HSE06 hybrid DFT run on Cd6SeS3Te2 in C2, +2.4% shear strain between [100] and [010] (remark: without LO-TO splitting) finished: ω_max(Γ) = 265 cm⁻¹
GGA-PBEsol run on AgTaO3 in C2/m, +0.8% biaxial strain in the (010) plane finished: volume per atom = 14.5 Å3/atom; vs experiment: unstrained AgTaO3 (R3c): volume 12.10 Å³/atom (diffraction)
r2SCAN meta-GGA run on CuGaSn in Fmmm finished: ΔE_f = 0.11 eV atom⁻¹
r2SCAN+D3(BJ) run on hexagonal ZnSe (remark: doubtful: it includes the strain energy of another functional's geometry) finished: ΔE_f = -0.83 eV atom⁻¹; vs experiment: ZnSe (F-43m): formation enthalpy -163 kJ/mol (298 K)